Calculated properties

YSc2InN4 [R-3m, no. 166], -1% isotropic strain within the (10-10) plane / DFT-PBEsol / lattice constant a 3.285 Å / lattice constant c 31.39 Å / density 5.985 g/cm³ / mean distance to the nearest neighbour 2.267 Å / shortest distance from Y to its first shell of neighbours 2.358 Å / longest distance from Y to its first shell of neighbours 2.369 Å
LiSi [Fd-3m, no. 227] / RPBE / volume 15.7 Å³/atom; vs observed: LiSi (I41/a): volume 15.70 Å³/atom (293 K, diffraction)
ordered Ge0.75Sn0.25 [P3m1, no. 156] / PET-MAD-S 1.6 (machine-learned potential) / energy of formation 0.06 eV/atom
tetragonal TaRu, input structure: Cmmm, No. 65 / DFT-PBEsol / density of states within about 0.2 eV of the Fermi level 0.982 states/eV per atom / mean Fermi velocity 5.038 10⁵ m/s / energy relative to the P4/mmm structure 0.85 meV/atom
Mg5ZnO6 [Cm, no. 8] / DFT-PBEsol / calculated smallest direct gap 2.884 eV
Pt6GeSi2 [P31m, no. 157] / MS2 (remark: doubtful) / volume 14.6 Å³/atom
Ge2COS [Cc, no. 9], +0.75% isotropic strain within the (001) plane / DFT-PBE / volume 18.5 Å³/atom
In2GaP3 [Imm2, no. 44], +6.75% shear, axes [010] and [001] / GW (G0W0 from PBE) / calculated band gap 1.23 eV
ScAuGe [F-43m, no. 216] / PET-MAD-S 1.6 (machine-learned potential) / shear modulus (Hill average) 38.24 GPa / Young's modulus (Hill average) 101.8 GPa / elastic constant C11 129.8 GPa / elastic constant C12 85.40 GPa / elastic constant C44 55.04 GPa / Poisson's ratio (Hill average) 0.331
WTe2, sheet, -3% uniaxial strain along a shortest lattice vector / SCAN / calculated smallest direct gap 1.363 eV
ordered Sn0.5Ge0.25Si0.25O2 [I-4, no. 82], (110) plane strained biaxially by +1.6%, remaining dimensions unchanged / DFT-PBEsol / mean distance to the nearest neighbour 1.795 Å / shortest distance from Sn to its first shell of neighbours 2.071 Å / longest distance from Sn to its first shell of neighbours 2.311 Å
ordered MoSe1.75Te0.25 [Cm, no. 8] / PET-OMat-S+D3(BJ) (machine-learned potential) / lowest optical phonon at the zone centre (negative if imaginary) 25.00 cm⁻¹
GeS, atomically thin sheet / MS2 / hole mass (harmonic mean over directions) 0.704 m_e
ordered Si0.75Sn0.25 [P-4m2, no. 115], +0.8% isotropic strain within the (001) plane / GFN1-xTB (tight binding) / energy relative to the unstrained cell 0.933 meV/atom / mean in-plane stress, positive in tension 0.739 GPa
Ca3VO4 [Pm-3m, no. 221] / revPBE / net moment 0.00 μB/atom
Fe3GaN [Pm-3m] / AM05 (remark: doubtful: a missing or small moment may come from starting with too little spin, or none) / density of states within about 0.2 eV of the Fermi level 1.145 states/eV per atom
h-TiAl2, ε_[010] = +1%, uniaxial / DFT-PBE / longest distance from Al to its first shell of neighbours 2.916 Å / mean transverse strain -0.220 %
TiSnS4, sheet / DFT-r2SCAN / calculated smallest direct gap 0.995 eV
InAlNSb [R3m, no. 160], -2% isotropic strain within the (0001) plane / DFT (LDA) / lattice constant a 3.767 Å / lattice constant c 19.90 Å / density 5.655 g/cm³ / mean distance to the nearest neighbour 2.130 Å / shortest distance from N to its first shell of neighbours 1.846 Å / longest distance from N to its first shell of neighbours 1.846 Å
ScSbO4 [Cmmm], +5.4% shear strain between [001] and [010] / DFT (LDA) / mean electron mass 0.32 m_e
ordered Sn0.2Si0.8C [P3m1, no. 156], ε_[0001] = +1%, uniaxial / GFN1-xTB (tight binding) / volume 11.7 Å³/atom
RbZn2BO3H2 [R32, no. 155] / DFT-r2SCAN / volume 14.1 Å³/atom
NbAs [I4_1md, no. 109], +2% isotropic strain within the (001) plane / DFT-PBE / lowest optical phonon at the zone centre (negative if imaginary) 135.5 cm⁻¹
Ba4TiCr3O12 [Cmmm, no. 65] / DFT-r2SCAN / net moment 0.30 μB/atom